When GaN5Sc4 (#12) (+2% (100) biaxial strain) is calculated with DFT (PBE), the unit cell dimension a is 10.47 Å, the unit-cell parameter b is 3.230 Å, the lattice parameter c is 7.893 Å, the mass per unit volume is 4.596 g/cm3, the mean nearest-neighbour distance is 2.226 Å and the shortest center-to-vertex distance in the Ga coordination polyhedron is 2.229 Å.
We ran DFT (PBEsol) on cubic BaTiO3 (Pm-3m) and found that its unit cell dimension a is 3.984 Å, its mass per unit volume is 6.122 g/cm3, its mean nearest-neighbour distance is 2.157 Å, its shortest center-to-vertex distance in the O coordination polyhedron is 1.992 Å and its longest O bond length in the first coordination shell is 1.992 Å. In experiments on BaTiO3 (Pm-3m), a = 3.996 Å (cubic perovskite) and the density is 6.02 g/cm³ (cubic).
When Hf2MoN4Zr (#99) is calculated with DFT (PBE), the unit cell dimension a is 3.186 Å, the lattice parameter c is 9.034 Å, the mass per unit volume is 10.87 g/cm3 and the mean nearest-neighbour distance is 2.199 Å.
We ran DFT (PBEsol) on GeO6Si2 (#5) (ε_[100] = +2.4%, uniaxial) and found that its unit cell dimension a is 8.867 Å, its unit-cell parameter b is 4.900 Å, its lattice parameter c is 5.476 Å, its mass per unit volume is 3.138 g/cm3, its mean nearest-neighbour distance is 1.639 Å and its shortest center-to-vertex distance in the O coordination polyhedron is 1.623 Å.
When CoNiSi4 (R-3m) (+2% biaxial strain in the (10-10) plane) is calculated with DFT (PBE), the unit cell dimension a is 3.777 Å, the lattice parameter c is 38.15 Å, the mass per unit volume is 4.778 g/cm3, the mean nearest-neighbour distance is 2.315 Å, the shortest center-to-vertex distance in the Co coordination polyhedron is 2.295 Å and the longest Co bond length in the first coordination shell is 2.364 Å.
When AuBiLi2 (#216) (external pressure of 5 GPa) is calculated with DFT (PBEsol), the unit cell dimension a is 6.525 Å, the mass per unit volume is 10.04 g/cm3, the mean nearest-neighbour distance is 2.825 Å, the shortest center-to-vertex distance in the Bi coordination polyhedron is 2.825 Å, the longest Bi bond length in the first coordination shell is 2.825 Å and the volume change is -7.190 %. When AuBiLi2 (F-43m) at ambient pressure is measured, a = 6.65 Å (diffraction).
We ran DFT-LDA on MoN2Nb (#164) (external pressure of 5 GPa) and found that its unit cell dimension a is 2.868 Å, its lattice parameter c is 11.12 Å, its mass per unit volume is 9.092 g/cm3, its mean nearest-neighbour distance is 2.151 Å, its shortest center-to-vertex distance in the Mo coordination polyhedron is 2.144 Å and its longest Mo bond length in the first coordination shell is 2.156 Å.
When N6Ta5 (#193) (-2% (0001) biaxial strain) is calculated with DFT (PBEsol), the unit cell dimension a is 5.068 Å, the lattice parameter c is 10.49 Å, the mass per unit volume is 14.07 g/cm3, the mean nearest-neighbour distance is 2.124 Å, the shortest center-to-vertex distance in the N coordination polyhedron is 2.115 Å and the longest N bond length in the first coordination shell is 2.175 Å. Experiment gives unstrained N6Ta5 (P63/mcm) a = 5.176, c = 10.353 Å (diffraction).